DFT (r2SCAN) predicts that tetragonal CoNi$_{5}$ in P4/mmm has a volume of 11 Å³ per atom.
r2SCAN+rVV10 gives orthorhombic ZnSbO$_{3}$F in Pca2$_{1}$ a volume of 11 Å³ per atom.
r2SCAN+D4 predicts that In2Se in P-3m1 has a volume of 27 Å³ per atom.
HSEsol gives hexagonal Na$_{2}$Li$_{2}$Mg$_{2}$Sn$_{6}$B$_{9}$N$_{9}$Se$_{16}$ in P-6m2 a volume of 19 Å³ per atom.
r2SCAN+rVV10 gives orthorhombic Yb$_{3}$SiO in Pnma a volume of 20 Å³ per atom. As measured, it has a volume of 21.21 Å³/atom (diffraction).
DFT (r2SCAN) predicts that NiPd2 in C2221 has a volume of 14 Å³ per atom.
r2SCAN+U gives triclinic Cs$_{8}$TaMo$_{3}$O$_{16}$ in P-1 a volume of 24 Å³ per atom.
DFT (r2SCAN) gives rhombohedral Mg$_{2}$ScTaO$_{6}$ in R3 a volume of 11 Å³ per atom.